* Li7BiO2 [Fd-3m]: r²SCAN magnetic moment 0.00 μ_B/atom
* In4As3P structure under an imposed strain of +0.5%: HSE with spin-orbit coupling, exact exchange interpolated by composition lowest indirect valley (X or L) energy above the direct valley 1.08 eV
* Nb20Al4Sn12O [P-62m], NSP calculation: r²SCAN formation energy from the elements -0.27 eV atom⁻¹
* NV⁻ in 3C-SiC with back C: PBE (216 sites) zero-field splitting parameter D 965.5 MHz, rhombic fine-structure parameter E 201 MHz, A_iso(¹³C, C1) 51.7 MHz
* MgSO3 [R-3]: HSE06+D3 V/N 12.0 Å^3/atom
* Si: silicon with 1 Ni, 1 P and 2 H added, and 2 Si removed, structure 84c535: PBEsol total energy change from the initial state -0.39 eV
* LaSiI [P-3m1]: vdW-DF3-opt2 crystallographic density Dx 5.43 g/cm^3, DOS at the Fermi level 0.33 per eV per atom
* IrSi2 [Fm-3m]: r²SCAN magnetic moment 0.00 μ_B/atom
* Sc2Rh5B2Te [P4/mbm]: GGA-PBEsol formation energy from the elements -0.77 eV atom⁻¹
* CHA-type SiGeO4 with 1 NH bridges: PBE-D4 ε(0) 3.64, −ΔE_ads(H2O) 50.2 kJ/mol, mass per unit volume 2.13 g/cm^3
* ScPS [Cmce]: r²SCAN crystallographic density Dx 3.56 g/cm^3, cohesive energy (E_coh) 5.02 eV atom⁻¹, DOS at the Fermi level 0.00 per eV per atom
* Tl2BiCu3Se4 [P21/m]: the learned potential PET-MAD, at its own relaxed structure and not DFT's volume V after geometry optimisation with a machine-learned force field 23.83 Å^3/atom, MLIP formation energy (MLIP-relaxed structures) -0.335 eV atom⁻¹, energy relative to competing phases from a machine-learning potential at its own optimized geometries 33 meV atom⁻¹
* (101) BaNiP surface [Pnma], NSP calculation: r²SCAN surface energy σ 0.72 J/m²
* rhombohedral ZnIn2S4 [R3m]: r2SCAN+rVV10 V/N 22.7 Å^3/atom; vs expt.: volume = 22.65 Å³/atom (diffraction)
* SrSnS2 [P21/c]: HSE computed minimum direct energy gap 2.00 eV
* AlOBr [Pmmn]: HSE06+D3 computed band-gap energy 5.68 eV
* KLaF4 [I41/amd]: r²SCAN energy relative to competing phases 22 meV atom⁻¹
* SiB3CP3 [P3m1]: r²SCAN modulus of rigidity 173 GPa, elastic modulus (E) 393 GPa
* AlOF [Pmmn]: DD-r2SCANH computed band-gap energy 10.62 eV
* CuAcO2 [Pnma]: r2SCAN+rVV10 computed band-gap energy 2.68 eV
* (311) AcRh surface [Fm-3m]: r2SCAN+rVV10 surface energy σ 1.06 J/m²
* Ca3O2(OH)2 [R-3m]: r²SCAN V/N 12.0 Å^3/atom
* K2MgCl4 [I4/mmm]: r2SCAN+rVV10 computed minimum direct energy gap 5.94 eV
* (110) ThGa2 surface [I41/amd]: GGA-PBE surface energy σ 1.22 J/m²